Within DFT-LDA, CSe₆Sn₂ (C222) is found to have an average volume per atom of 31.8 Å3/atom.
In experiments on unstrained BaTiO3 (Amm2), the volume is 12.87 Å³/atom (diffraction). orthorhombic perovskite barium titanate (biaxial ε_∥ = -0.8%, (001) plane) was studied in PET-MAD-S 1.6 (machine-learned potential), where its average volume per atom equals 12.9 Å3/atom.